DFT results

We ran DD-r²SCANH on alpha-CF4 in C2/c (at 1 GPa) and found that its theoretical band gap is 17.3 eV.

We ran HSE06 on Sn2Si3 in C2/m and found that its theoretical minimum vertical band gap is 0.804 eV.

When ZrPd3Si2 in P6/mmm is calculated with BEEF-vdW, the softest optical mode frequency at q = 0 (negative if unstable) is -46.94 cm^-1.

We ran r²SCAN+rVV10 on ZnIrF<sub>6</sub> in R-3, #148 and found that its enthalpy of formation is -2.0 eV per atom.

We ran r2SCAN on Sr<sub>3</sub>Li<sub>2</sub>Mg<sub>2</sub>P<sub>4</sub> in P-3m1, #164 and found that its softest optical mode frequency at q = 0 (negative if unstable) is 72.20 cm^-1.

When YAg in Cmcm, #63 is calculated with PET-OMAD-S (machine-learned potential), the compression modulus is 69 GPa. In experiments on YAg (Pm-3m), the bulk modulus is 70.1 GPa (single crystal, from measured single-crystal elastic constants).

We ran DSH on CdZn<sub>2</sub>S<sub>3</sub> in I-4m2, #119 and found that its theoretical minimum vertical band gap is 3.234 eV.

We ran HSE06 on Ta<sub>7</sub>Mo in Cmmm, #65 and found that its theoretical band gap is 0.0 eV.

When Ti4Mo in C2/m is calculated with PBEsol, the compression modulus is 132 GPa.

We ran HSE06 on Ta<sub>2</sub>Ti<sub>3</sub>N<sub>5</sub> in P-6m2, #187 and found that its V/N is 10 A^3/atom.

When RbGaSbH in P3m1, #156 is calculated with r2SCAN, the cell parameter a is 4.395 Å, the c-axis lattice parameter is 6.304 Å, the density is 4.376 g/cm3 and the average distance from each atom to its closest neighbor is 2.167 Å.

When K<sub>2</sub>YBiS<sub>4</sub> in P2/m, #10 ([100] axis strained by +2.25%, remaining dimensions unchanged) is calculated with PET-OMAD-S (machine-learned potential), the elastic strain energy is 3.414 meV atom⁻¹ and the axial stress under uniaxial loading (tensile positive) is 1.847 GPa.